Calculated properties

When Na2S (antifluorite, Fm-3m) at ambient pressure is measured, a = 6.526 Å. When Na2S (cubic, Fm-3m) at ambient pressure is measured, the density is 1.856 g/cm³ (287 K). At the GGA-PBEsol level, antifluorite Na₂S (at 2 gigapascals) shows a lattice constant a of 6.366 Å, a density of 2.009 g/cm³, a mean distance to the nearest neighbour of 2.757 Å, a shortest distance from S to its first shell of neighbours of 2.757 Å, a longest distance from S to its first shell of neighbours of 2.757 Å and a change in volume of -5.709 %.
When YC2 (CaC2 type, I4/mmm) at ambient pressure is measured, a = 3.661, c = 6.173 Å. When YC2 (I4/mmm) at ambient pressure is measured, the density is 4.58 g/cm³ (X-ray density). At the r²SCAN level, CaC2-type YC₂ (at 6 gigapascals) shows a lattice constant a of 3.607 Å, a lattice constant c of 6.125 Å, a density of 4.706 g/cm³, a mean distance to the nearest neighbour of 1.666 Å, a shortest distance from Y to its first shell of neighbours of 2.417 Å and a longest distance from Y to its first shell of neighbours of 2.631 Å.
Experiment gives PbSe (cF8, Fm-3m) at ambient pressure a = 6.12 Å. Experiment gives PbSe (rock salt, Fm-3m) at ambient pressure a density of 8.26 g/cm³. At the GGA-PBEsol level, rock-salt PbSe (Fm-3m) (at 6 GPa) shows a lattice constant a of 5.916 Å, a density of 9.179 g/cm³, a mean distance to the nearest neighbour of 2.958 Å, a shortest distance from Se to its first shell of neighbours of 2.958 Å, a longest distance from Se to its first shell of neighbours of 2.958 Å and a change in volume of -8.930 %.
Experiment gives Mo (Im-3m) at ambient pressure a = 3.14 Å. Experiment gives Mo (cubic, Im-3m) at ambient pressure a density of 10.2 g/cm³. According to GGA-PBEsol, Mo (at 5 gigapascals) has a lattice constant a of 3.112 Å, a density of 10.58 g/cm³, a mean distance to the nearest neighbour of 2.695 Å, a shortest distance from Mo to its first shell of neighbours of 2.695 Å, a longest distance from Mo to its first shell of neighbours of 2.695 Å and a change in volume of -1.698 %.
According to GGA-PBEsol, Ru2RhAg (P3m1) has a lattice constant a of 2.700 Å, a lattice constant c of 8.989 Å, a density of 12.08 g/cm³ and a mean distance to the nearest neighbour of 2.628 Å.
Experimentally, CaS (Fm-3m) at ambient pressure has a = 5.697 Å. Experimentally, CaS (oldhamite, Fm-3m) at ambient pressure has a density of 2.602 g/cm³ (X-ray). At the GGA-PBEsol level, rock-salt CaS (Fm-3m) (at 1 GPa) shows a lattice constant a of 5.602 Å, a density of 2.725 g/cm³, a mean distance to the nearest neighbour of 2.801 Å, a shortest distance from Ca to its first shell of neighbours of 2.801 Å, a longest distance from Ca to its first shell of neighbours of 2.801 Å and a change in volume of -1.565 %.
At the PBE+D3(BJ) level, GaBNAs (P-6m2) (-1% biaxial strain in the (0001) plane) shows a lattice constant a of 3.261 Å, a lattice constant c of 6.685 Å, a density of 4.572 g/cm³, a mean distance to the nearest neighbour of 1.882 Å, a shortest distance from N to its first shell of neighbours of 1.882 Å and a longest distance from N to its first shell of neighbours of 1.882 Å.
At the GGA-PBEsol level, GaAlN2 (R3m) (+0.8% biaxial strain in the (0001) plane) shows a lattice constant a of 3.166 Å, a lattice constant c of 15.33 Å, a density of 4.671 g/cm³, a mean distance to the nearest neighbour of 1.912 Å, a shortest distance from Al to its first shell of neighbours of 1.891 Å and a longest distance from Al to its first shell of neighbours of 1.920 Å.
When CdSe (F-43m) is measured, a = 6.05 Å (cubic, 300 K) and the density is 5.655 g/cm³ (zincblende, 300 K). According to GGA-PBEsol, zinc-blende CdSe has a lattice constant a of 6.090 Å, a density of 5.629 g/cm³, a mean distance to the nearest neighbour of 2.637 Å, a shortest distance from Cd to its first shell of neighbours of 2.637 Å and a longest distance from Cd to its first shell of neighbours of 2.637 Å.
Measurements on ZnKF3 (Pm-3m) find a = 4.05 Å and a density of 4.02 g/cm³ (perovskite). At the GGA-PBEsol level, perovskite ZnKF₃ (Pm3̄m, #221) shows a lattice constant a of 4.047 Å, a density of 4.044 g/cm³ and a mean distance to the nearest neighbour of 2.191 Å.
In experiments on Sc2BC2 (I4/mmm), a = 3.326, c = 10.674 Å (diffraction). According to r²SCAN, Sc₂BC₂ (I4/mmm, #139) has a lattice constant a of 3.333 Å, a lattice constant c of 10.66 Å, a density of 3.498 g/cm³ and a mean distance to the nearest neighbour of 1.777 Å.
When ZnSr2N2 (I4/mmm) is measured, a = 3.857, c = 12.935 Å (diffraction). At the GGA-PBEsol level, ZnSr₂N₂ (I4/mmm, #139) shows a lattice constant a of 3.826 Å, a lattice constant c of 12.71 Å, a density of 4.793 g/cm³, a mean distance to the nearest neighbour of 2.102 Å, a shortest distance from Sr to its first shell of neighbours of 2.519 Å and a longest distance from Sr to its first shell of neighbours of 2.712 Å.
Experimentally, BN (F-43m) has a = 3.616 Å (cubic, 300 K) and a density of 3.48 g/cm³ (cubic, zincblende, theoretical density). At the GGA-PBEsol level, c-BN shows a lattice constant a of 3.607 Å, a density of 3.511 g/cm³, a mean distance to the nearest neighbour of 1.562 Å, a shortest distance from B to its first shell of neighbours of 1.562 Å and a longest distance from B to its first shell of neighbours of 1.562 Å.
In the lab, Na (Im-3m) shows a = 4.291 Å (bcc) and a density of 971 kg/m³ (293 K). According to GGA-PBEsol, body-centered cubic Na has a lattice constant a of 4.174 Å, a density of 1.050 g/cm³ and a mean distance to the nearest neighbour of 3.615 Å.
According to GGA-PBEsol, ordered In₀.₅Al₀.₅P (P3m1, #156) (biaxial ε∥ = -3%, (0001) plane) has a lattice constant a of 3.877 Å, a lattice constant c of 6.692 Å, a density of 3.885 g/cm³, a mean distance to the nearest neighbour of 2.385 Å, a shortest distance from Al to its first shell of neighbours of 2.352 Å and a longest distance from Al to its first shell of neighbours of 2.369 Å.
Experiment gives CsCl (CsCl type, Pm-3m) at ambient pressure a density of 3.99 g/cm³ (293 K, X-ray density). Experiment gives CsCl (cubic CsCl type, Pm-3m) at ambient pressure a = 4.12 Å (quoted experimental value). According to GGA-PBEsol, alpha-CsCl (Pm-3m) (at 6 GPa) has a lattice constant a of 3.818 Å, a density of 5.024 g/cm³, a mean distance to the nearest neighbour of 3.306 Å, a shortest distance from Cl to its first shell of neighbours of 3.306 Å, a longest distance from Cl to its first shell of neighbours of 3.306 Å and a change in volume of -17.54 %.
At the GGA-PBEsol level, ordered Mg₀.₅Zn₀.₅O (P4/mmm, #123) (biaxial ε∥ = -1.2%, (001) plane) shows a lattice constant a of 2.966 Å, a lattice constant c of 4.283 Å, a density of 5.363 g/cm³, a mean distance to the nearest neighbour of 2.097 Å, a shortest distance from Mg to its first shell of neighbours of 2.097 Å and a longest distance from Mg to its first shell of neighbours of 2.141 Å.
In experiments on SnTe (Fm-3m) at ambient pressure, the density is 6.48 g/cm³. In experiments on SnTe (β, cubic, Fm-3m) at ambient pressure, a = 6.327 Å. According to GGA-PBEsol, rock-salt SnTe (Fm3̄m, #225) (at 1.5 gigapascals) has a lattice constant a of 6.224 Å, a density of 6.786 g/cm³, a mean distance to the nearest neighbour of 3.112 Å, a shortest distance from Sn to its first shell of neighbours of 3.112 Å, a longest distance from Sn to its first shell of neighbours of 3.112 Å and a change in volume of -2.945 %.
In experiments on BaS (cubic, Fm-3m) at ambient pressure, the density is 4.3 g/cm³ (293 K). In experiments on BaS (rocksalt, Fm-3m) at ambient pressure, a = 6.37 Å (298 K). According to GGA-PBEsol, NaCl-type BaS (at 2 gigapascals) has a lattice constant a of 6.259 Å, a density of 4.589 g/cm³, a mean distance to the nearest neighbour of 3.129 Å, a shortest distance from S to its first shell of neighbours of 3.129 Å, a longest distance from S to its first shell of neighbours of 3.129 Å and a change in volume of -3.851 %.
Experimentally, HfN (cF8, Fm-3m) at ambient pressure has a = 4.53 Å (powder, made by milling Hf in nitrogen). Experimentally, HfN (fcc, Fm-3m) at ambient pressure has a density of 13.84 g/cm³ (theoretical density). According to GGA-PBEsol, rock-salt HfN (Fm3̄m, #225) (at 1.5 gigapascals) has a lattice constant a of 4.494 Å, a density of 14.09 g/cm³, a mean distance to the nearest neighbour of 2.247 Å, a shortest distance from Hf to its first shell of neighbours of 2.247 Å, a longest distance from Hf to its first shell of neighbours of 2.247 Å and a change in volume of -0.521 %.
Measurements on unstrained RhNaO2 (R-3m) find a = 3.097, c = 15.527 Å (diffraction). At the GGA-PBEsol level, O3-RhNaO₂ (R3̄m, #166) (biaxial ε∥ = +1%, (0001) plane) shows a lattice constant a of 3.157 Å, a lattice constant c of 15.14 Å, a density of 6.017 g/cm³, a mean distance to the nearest neighbour of 2.150 Å, a shortest distance from O to its first shell of neighbours of 2.070 Å and a longest distance from O to its first shell of neighbours of 2.070 Å.
Experiment gives Mg (P63/mmc) a = 3.209, c = 5.21 Å (hcp, 298 K) and a density of 1.74 g/cm³ (HCP, 298 K). According to GGA-PBEsol, hcp Mg (P6₃/mmc, #194) has a lattice constant a of 3.177 Å, a lattice constant c of 5.155 Å, a density of 1.792 g/cm³ and a mean distance to the nearest neighbour of 3.163 Å.
In the lab, AuK3O (Pm-3m) shows a = 5.24 Å (X-ray diffraction). According to r²SCAN, antiperovskite AuK₃O has a lattice constant a of 5.229 Å, a density of 3.837 g/cm³ and a mean distance to the nearest neighbour of 2.831 Å.
Experiment gives unstrained Li3Sb (β, Fm-3m) a density of 3.29 g/cm³. Experiment gives unstrained Li3Sb (β, cubic, Fm-3m) a = 6.56 Å. At the r²SCAN level, Li3Sb (Fm-3m) (+0.5% uniaxial strain along [111]) shows a lattice constant a of 6.543 Å, a density of 3.382 g/cm³, a mean distance to the nearest neighbour of 2.830 Å, a shortest distance from Li to its first shell of neighbours of 2.830 Å, a longest distance from Li to its first shell of neighbours of 2.842 Å and a mean transverse strain of -0.002 %.
As measured, CaSi2 (3-layer polytype, R-3m) at ambient pressure has a = 3.825, c = 15.882 Å (powder X-ray diffraction). As measured, CaSi2 (C12, R-3m) at ambient pressure has a density of 2.5 g/cm³. According to GGA-PBEsol, 3R-CaSi2 (R-3m) (at 4 GPa) has a lattice constant a of 3.743 Å, a lattice constant c of 15.36 Å, a density of 2.572 g/cm³, a mean distance to the nearest neighbour of 2.579 Å, a shortest distance from Ca to its first shell of neighbours of 2.994 Å and a longest distance from Ca to its first shell of neighbours of 3.049 Å.
According to GGA-PBEsol, HfZrCSi (P4/mmm) has a lattice constant a of 3.529 Å, a lattice constant c of 5.024 Å, a density of 8.221 g/cm³ and a mean distance to the nearest neighbour of 2.496 Å.
Measurements on NbB (Cmcm) find a = 3.297, b = 8.722, c = 3.165 Å (on the paper's own axes). Measurements on unstrained NbB (Cmcm) find a density of 7.5 g/cm³ (theoretical (X-ray) density). According to GGA-PBEsol, CrB-type NbB (Cmcm, #63) (-0.5% [010] uniaxial strain) has a lattice constant a of 3.281 Å, a lattice constant b of 8.647 Å, a lattice constant c of 3.155 Å, a density of 7.698 g/cm³, a mean distance to the nearest neighbour of 2.137 Å and a shortest distance from B to its first shell of neighbours of 1.878 Å.
Measurements on unstrained MgO (face-centered cubic, Fm-3m) find a = 4.21 Å (single crystal). Measurements on unstrained MgO (magnesia, Fm-3m) find a density of 3.58 g/cm³. At the GGA-PBEsol level, MgO (biaxial ε∥ = +2%, (111) plane) shows a lattice constant a of 4.256 Å, a density of 3.474 g/cm³, a mean distance to the nearest neighbour of 2.128 Å, a shortest distance from O to its first shell of neighbours of 2.128 Å, a longest distance from O to its first shell of neighbours of 2.128 Å and a strain normal to the (111) plane of -0.721 %.
As measured, ScSe (Fm-3m) has a = 5.398 Å (NaCl type, 298 K). At the GGA-PBEsol level, B1 ScSe shows a lattice constant a of 5.396 Å, a density of 5.240 g/cm³ and a mean distance to the nearest neighbour of 2.698 Å.
In the lab, AlAs (F-43m) at ambient pressure shows a = 5.66 Å (298 K). In the lab, AlAs (cubic, F-43m) at ambient pressure shows a density of 3.76 g/cm³ (300 K). According to GGA-PBEsol, AlAs (at 2 gigapascals) has a lattice constant a of 5.632 Å, a density of 3.789 g/cm³, a mean distance to the nearest neighbour of 2.439 Å, a shortest distance from As to its first shell of neighbours of 2.439 Å, a longest distance from As to its first shell of neighbours of 2.439 Å and a change in volume of -2.579 %.
As measured, La2O2S (P-3m1) has a = 4.051, c = 6.943 Å (A-type rare earth oxide) and a density of 5.77 g/cm³. At the r²SCAN level, hexagonal La₂O₂S shows a lattice constant a of 4.054 Å, a lattice constant c of 6.955 Å, a density of 5.734 g/cm³ and a mean distance to the nearest neighbour of 2.541 Å.
In the lab, AlP (F-43m) at ambient pressure shows a = 5.467 Å. In the lab, AlP (cubic, F-43m) at ambient pressure shows a density of 2.4 g/cm³ (300 K). According to GGA-PBEsol, zinc-blende AlP (F-43m) (at 0.5 GPa) has a lattice constant a of 5.466 Å, a density of 2.357 g/cm³, a mean distance to the nearest neighbour of 2.367 Å, a shortest distance from Al to its first shell of neighbours of 2.367 Å, a longest distance from Al to its first shell of neighbours of 2.367 Å and a change in volume of -0.566 %.